* Sr₂CaPBi (space group P4/mmm, no. 123): DFT (r2SCAN) volume 36.0 Å³ per atom
* Pb₂H₃Br (space group P3̄m1, no. 164): revTPSS volume 17.6 Å³ per atom
* CrGa (space group I4̄m2, no. 119): DFT (PBEsol) volume 14.3 Å³ per atom [measured: CrGa (R-3m): volume = 13.78 Å³/atom (diffraction)]
* Sc3Ag3ReSe8 (space group R-3m): DFT (r2SCAN) volume 23.0 Å³ per atom
* NbSiC₂ (space group R3m, no. 160): rSCAN volume 12.2 Å³ per atom
* Al₄NP₂As (space group P3m1, no. 156): DFT (PBEsol) volume 18.3 Å³ per atom
* PbCd₂SnS₄ (space group Pmmm, no. 47): DFT-LDA volume 21.6 Å³ per atom
* AuGe₄GaSb₄ (space group P2, no. 3), at 3 GPa: DFT (PBEsol) volume 21.6 Å³ per atom
* BaCu₂GeS₄ (space group I4̄2m, no. 121): rSCAN volume 21.4 Å³ per atom [measured: BaCu2GeS4 (P31): volume = 21.65 Å³/atom (diffraction)]
* Hf5ZrS3 (space group R3): DFT-LDA volume 18.4 Å³ per atom
* Ba2AlNbO6 (space group Fm-3m): SevenNet-0+D3(BJ) (machine-learned potential) volume 12.9 Å³ per atom
* ordered Ge₀.₈₇₅Si₀.₁₂₅ (space group P4̄m2, no. 115), -2.4% biaxial strain in the (001) plane: MACE-MPA-0 (machine-learned potential) volume 22.3 Å³ per atom